hexagonal elemental thallium (P6<sub>3</sub>/mmc), neutral interstitial boron (B<sub>i</sub>), biaxially strained by -1% in the (0001) plane, supercell of 36 atoms, pure-element chemical potentials
functional: MACE-MPA-0 (machine-learned potential)
defect formation energy: 2.77 eV

orthorhombic NaGe<sub>3</sub>P<sub>3</sub> (Pmc2<sub>1</sub>)
functional: HSE06@PBE
computed widest gap near the Fermi level: 1.716 eV
computed gap between filled and empty levels: 1.716 eV
measured: optical gap = 2.06 eV (at an unstated temperature, by diffuse reflectance)

CoNiPd2 (P2/m)
functional: GGA-PBEsol
density: 10.78 g/cm³
mean distance to the nearest neighbour: 2.592 Å
mean distance from Co to its 12 nearest neighbours: 2.621 Å
mean distance from Ni to its 12 nearest neighbours: 2.621 Å

orthorhombic ordered Ba<sub>0.5</sub>Sr<sub>0.5</sub>Zr<sub>0.5</sub>Ti<sub>0.5</sub>O<sub>3</sub> (Pmm2)
functional: GGA-PBEsol
energy of formation: -3.31 eV per atom

wurtzite CdTe (P63mc), (10-10) surface, 4.0 Å film
functional: PW91
electron affinity: 3.45 eV
measured: CdTe (cubic, F-43m): electron affinity = 4.28 eV

tetragonal lanthanum carbide(110) slab (I4/mmm), 13.8 Å thick
functional: GGA-PBEsol
mean distance to the nearest neighbour: 1.737 Å
distance between the film's outermost nuclei: 11.07 Å
shortest distance between two atoms: 1.289 Å

orthorhombic Ni<sub>2</sub>CuSn (Amm2), lead substituting for tin (PbSn) (site 1 of 2), site fraction 1/8
functional: GGA-PBE
lattice constant a: 4.305 Å
lattice constant b: 5.377 Å
lattice constant c: 9.384 Å
mean distance from the doped site to its 12 nearest neighbours: 2.731 Å
change in volume per atom: 0.862 %

AuAg3 (C2/m), (001) surface, 9.8 Å film
functional: GGA-PBE
work function: 4.67 eV

trigonal B<sub>2</sub>NP(11-20) slab (P3m1), 8.7 Å thick
functional: GGA-PBE
mean distance to the nearest neighbour: 1.632 Å
distance between the film's outermost nuclei: 8.059 Å
shortest distance between two atoms: 1.448 Å

hexagonal TiMoN<sub>2</sub>(11-20) slab (P-6m2), 8.6 Å thick
functional: LDA
work function: 4.32 eV

tetragonal V<sub>2</sub>CoNiSi<sub>2</sub> (P-4m2)
functional: RPBE
net moment: 0.12 μB per atom

tetragonal RuCo<sub>2</sub>NiSi<sub>8</sub> (P4/mmm), gallium substituting for cobalt (GaCo), site fraction 1/4
functional: LDA
density of states within about 0.4 eV of the Fermi level: 0.276 states/eV per atom

orthorhombic ordered In<sub>0.4</sub>Ga<sub>0.4</sub>Al<sub>0.2</sub>Sb (C222<sub>1</sub>)
functional: LDA
computed band gap: 0.00 eV

trigonal BAl<sub>3</sub>P<sub>2</sub>As<sub>2</sub> (P3m1), neutral antisite aluminum on the arsenic sublattice (AlAs) (next to 1 Al and 3 B), 32-atom supercell
functional: HSE06
remark: doubtful: the moment doesn't fit the electron count, so bands are partly filled on this k-mesh
computed widest gap near the Fermi level: 0.303 eV
computed gap between filled and empty levels: 0.000 eV
net spin moment of the cell: 1 μB
largest spin moment on one atom: 0.106 μB

rock salt indium mononitride, silicon substituting for nitrogen (SiN), site fraction 1/16
functional: HSE06+D3(BJ)-ATM
remark: doubtful
net spin moment of the cell: 0.250 μB
largest spin moment on one atom: 0.035 μB

half-Heusler yttrium platinum antimonide(110) slab, 4.6 Å thick
functional: GGA-PBE
ionization potential: 3.48 eV

Cu2Sb-type MnAlGe (P4/nmm), (100) surface, 5.8 Å film
functional: GGA-PBE
density of states within about 0.2 eV of the Fermi level: 0.771 states/eV per atom
spin polarisation near the Fermi level: -22.58 %
largest spin moment on one atom: 2.441 μB

cubic perovskite potassium trifluoromanganate (Pm-3m)
functional: GGA-PBE
shear modulus (Hill average): 26.50 GPa
Young's modulus (Hill average): 69.41 GPa
elastic constant C11: 105.4 GPa
elastic constant C12: 38.58 GPa
elastic constant C44: 22.68 GPa
largest spin moment on one atom: 4.199 μB
measured: shear modulus = 30.96 GPa (cubic perovskite, 298 K, Hill average of single-crystal elastic constants, ultrasonic pulse), C11 = 114.6 GPa (cubic, single crystal, Brillouin scattering), C12 = 39.7 GPa (perovskite, 293 K, sound velocity), C44 = 25.6 GPa (perovskite, single crystal, 298 K, Brillouin light scattering), ordered moment = 5.1 μB (perovskite, for Mn, neutron diffraction)

Li3GdAg4 (Im-3m)
functional: PET-OMat-S (machine-learned potential)
volume: 19.6 Å³ per atom

NbMoN2 (P-6m2), Mn substituting for Mo, 1 in 9
functional: r²SCAN
substitution energy: -1.76 eV

rock salt titanium(III) nitride (Fm-3m)
functional: GGA-PBEsol
density of states within about 0.2 eV of the Fermi level: 0.404 states/eV per atom
mean Fermi velocity: 7.331 10⁵ m/s

rhombohedral ordered InSe<sub>0.5</sub>S<sub>0.5</sub> (R3m), sheet, 2-layer-thick film
functional: WC
computed band gap: 1.11 eV

moncheite (platinum ditelluride), (10-10)-oriented surface, 3.5 Å thick
functional: GGA-PBE
computed band gap: 0.41 eV
measured: PtTe2 (layered 1T, P-3m1): band gap = 0.5 eV (monolayer, scanning tunneling spectroscopy)

zinc blende ZnS, neutral interstitial oxygen (O<sub>i</sub>), 32-atom cell, μ<sub>i</sub> = μ<sub>i</sub>(pure element)
functional: SevenNet-0 (machine-learned potential)
remark: doubtful
defect formation energy: 0.13 eV

hexagonal ordered GaTe<sub>0.5</sub>Se<sub>0.5</sub> (P6<sub>3</sub>mc), sheet, 3-layer-thick film
functional: revTPSS
hole mass (harmonic mean over directions): 1.742 m_e

Li3VO4 (Pmn21), neutral V vacancy, 32-atom cell
functional: GGA-PBEsol
net spin moment of the cell: 0.999 μB
largest spin moment on one atom: 0.376 μB

monoclinic ordered Zr<sub>0.5</sub>Ti<sub>0.5</sub>Se<sub>2</sub> (P2/m), sheet, 3-layer-thick film
functional: PBE+D2
density of states at the Fermi level: 0.162 states/eV per atom

monoclinic ordered GaSe<sub>0.75</sub>S<sub>0.25</sub> (Cm), sheet, 4-layer-thick film
functional: HSE06@PBE
computed band gap: 2.08 eV

orthorhombic VNbO<sub>4</sub> (Imm2)
functional: optB88-vdW
remark: doubtful: it includes the strain energy of another functional's geometry
energy of formation: -2.66 eV per atom

elpasolite Rb<sub>2</sub>NaYF<sub>6</sub>, zirconium substituting for yttrium (ZrY), site fraction 1/4
functional: GGA-PBEsol
remark: doubtful: it includes the strain energy of another functional's geometry
substitution energy: 3.13 eV

rhombohedral ordered Ga<sub>0.25</sub>Al<sub>0.75</sub>P<sub>0.25</sub>As<sub>0.75</sub>(11-20) slab (R3m), 8.0 Å thick
functional: PBE+D3(BJ)
ionization potential: 5.23 eV

monoclinic ordered BiSbSe<sub>0.5</sub>Te<sub>2.5</sub> (C2/m), sheet, 1 ML
functional: HSE06@PBE
ionization potential: 5.28 eV